DFT results

PbHg₄S₃Se₂ [I4mm, no. 107] was studied in HSEsol, where its calculated bandgap equals 0.00 eV. Within PET-OMat-S (machine-learned potential), zinc metasilicate [Ibam, no. 72] (uniaxial [001] strain of +2%) is found to have an average volume per atom of 14.4 Å³/atom. As measured, unstrained ZnSiO3 (C2/c) has a volume of 11.05 Å³/atom (diffraction).